Q: What does DFT (PBEsol) give for monoclinic Ir2 Mn1 Ru3 in P2/m?
A: The average volume per atom is 13.2 Å³ per atom.

Q: What does r2SCAN meta-GGA give for monoclinic La4 Ni1 Pd3 Zn2 in Cm?
A: The average volume per atom is 22.3 Å³ per atom.

Task: estimate the r2SCAN meta-GGA result for monoclinic Cr1 Mn1 O6 Y2 in P2_1/c (remark: not the ground state).
Answer: average volume per atom 11.1 Å³ per atom

Q: What does PET-OMAD-S (machine-learned potential) give for orthorhombic Au3 Cu3 In2 in Pmmm?
A: The average volume per atom is 15.8 Å³ per atom.

Task: estimate the r2SCAN meta-GGA result for KGeF3 in P21/m.
Answer: average volume per atom 18.4 Å³ per atom

Task: estimate the DFT (PBEsol) result for monoclinic Ga2 Mn1 Ru3 in P2/m.
Answer: average volume per atom 13.1 Å³ per atom

Task: estimate the DFT (PBEsol) result for tetragonal Ca1 Cu1 Na2 S4 Y1 in P-42m.
Answer: average volume per atom 24.6 Å³ per atom

Task: estimate the MACE-MPA-0 (machine-learned potential) result for FeCo3Pt4Ni6 in Pm.
Answer: average volume per atom 12.8 Å³ per atom

Task: estimate the DFT (PBEsol) result for monoclinic Br4 I2 K2 Te1 in C2/m.
Answer: average volume per atom 36.1 Å³ per atom

Task: estimate the MACE-MPA-0 (machine-learned potential) result for V3Se3S in Cm (remark: doubtful: it relaxed to a cell whose proportions differ from the given one's by over 8%).
Answer: average volume per atom 17.6 Å³ per atom

Task: estimate the r2SCAN meta-GGA result for CdZnS2 in I-42d.
Answer: average volume per atom 22.3 Å³ per atom

Q: What does SevenNet-0 (machine-learned potential) give for monoclinic Al1 In1 Pd3 Pt3 in C2/m?
A: The average volume per atom is 15.9 Å³ per atom.

Task: estimate the r2SCAN meta-GGA result for monoclinic Al1 Ga1 In1 N4 Sc1 in Pm.
Answer: average volume per atom 12.9 Å³ per atom

Task: estimate the r²SCAN+rVV10 result for MgZrCo in Cmcm.
Answer: average volume per atom 18.2 Å³ per atom

Task: estimate the DFT (PBEsol) result for NaCoF3 in Cmcm.
Answer: average volume per atom 11.2 Å³ per atom
Experimentally, NaCoF3 (Pnma) has a volume of 11.83 Å³/atom (293 K, diffraction).

Q: What does r2SCAN meta-GGA give for orthorhombic Co1 Ru2 Sc3 in Cmmm?
A: The average volume per atom is 15.9 Å³ per atom.

Q: What does r2SCAN meta-GGA give for rhombohedral N2 Zr3 in R3m?
A: The average volume per atom is 14.6 Å³ per atom.

Q: What does r2SCAN meta-GGA give for SmPt2Ge2 in P4/nmm?
A: The average volume per atom is 19.1 Å³ per atom.

Q: What does HSE06 hybrid DFT give for monoclinic Al2 Ga3 In1 Rb4 in Cm?
A: The average volume per atom is 32.1 Å³ per atom.

Task: estimate the PET-OMat-S+D3(BJ) (machine-learned potential) result for monoclinic Al1 Br3 in C2/m.
Answer: average volume per atom 27.1 Å³ per atom
Measurements on Al1 Br3 (P21/c) find a volume of 34.16 Å³/atom (293 K, diffraction).

Q: What does MACE-MPA-0 (machine-learned potential) give for MgAl2HfO6 in R3?
A: The average volume per atom is 10.0 Å³ per atom.

Q: What does PET-OMat-S (machine-learned potential) give for orthorhombic Au3 Lu1 in Pmmn?
A: The average volume per atom is 19.3 Å³ per atom.

Task: estimate the PET-OMat-S (machine-learned potential) result for monoclinic Co3 Ni1 Sn2 Y4 in Cm.
Answer: average volume per atom 20.3 Å³ per atom

Task: estimate the MS-PBEl result for cubic Bi1 Cd1 Cu1 in F-43m.
Answer: average volume per atom 22.3 Å³ per atom